Within GGA-PBEsol, the (100) face of Sr2TiSnO6 (space group I4/m) (5.7 Å slab) is found to have a conduction band minimum below the vacuum level of 2.56 eV.

Within GGA-PBE, a Se_Te (q = 0) center in a sheet of Ga2TeSe (36-atom supercell) (remark: doubtful) is found to have a conduction band minimum below the vacuum level of 4.37 eV.

Within PBEsol+D3, the (0001) face of beta-Si3N4 (space group P6_3/m) (7.3 Å slab) is found to have a conduction band minimum below the vacuum level of 3.98 eV. As measured, Si3N4 (amorphous) has an electron affinity of 2 eV.

Within HSE06@PBE, the (100) face of HfZrO4 (space group I-4m2) (4.0 Å slab) is found to have a conduction band minimum below the vacuum level of 2.23 eV.

Within WC, the (110) face of thortveitite-type Sc2Si2O7 (10.1 Å slab) is found to have a conduction band minimum below the vacuum level of 2.97 eV.

Within LAK, an atomically thin sheet of orthorhombic GeSe (N = 3 layers) is found to have a conduction band minimum below the vacuum level of 3.49 eV. Experiment gives GeSe (Pnma) an electron affinity of 4.27 eV (ionisation energy less the band gap).

An atomically thin sheet of PbCdBr4 (space group P2/m) (1-layer-thick film) was studied in rev-vdW-DF2, where its conduction band minimum below the vacuum level equals 4.12 eV.

Within r²SCAN, the (100) surface of Mg4ZnO5 (space group C2/m) (12.9 Å film) is found to have a conduction band minimum below the vacuum level of 3.85 eV.

Within PBE+D3(BJ), an atomically thin sheet of SnSSe (space group Cm) (N = 2 layers) (remark: doubtful) is found to have a conduction band minimum below the vacuum level of 5.17 eV.

Within r²SCAN, the (110) face of GaP (11.5 Å slab) is found to have a conduction band minimum below the vacuum level of 4.16 eV. In the lab, the (110) surface of GaP (F-43m) shows an electron affinity of 3.74 eV ((110) face, photoemission ionisation energy less the band gap).

A (100) surface slab of Ga2O3 (roughly 12 Å in thickness, outermost Ga sites occupied by In) was studied in HSE06@PBE, where its conduction band minimum below the vacuum level equals 4.19 eV.

The (11-20) face of GaAl2Sb3 (space group P3m1) (8.8 Å slab) was studied in LAK, where its conduction band minimum below the vacuum level equals 3.85 eV.

An atomically thin sheet of InTaS2Se2 (space group Pm) (N = 2 layers) was studied in HSE (remark: doubtful), where its conduction band minimum below the vacuum level equals 5.42 eV.

A sheet of MoSSe (space group Cm) (1 layer) was studied in LDA, where its conduction band minimum below the vacuum level equals 4.34 eV.

A sheet of ε-InSe (space group P-6m2) (3 layers) was studied in PBE+D3(BJ), where its conduction band minimum below the vacuum level equals 4.66 eV. As measured, InSe (layered, R3m) has an electron affinity of 4.45 eV (few layers).

The (11-20) face of CsICl2 (space group R-3m) (12.0 Å slab) was studied in HSE06@PBE, where its conduction band minimum below the vacuum level equals 3.18 eV.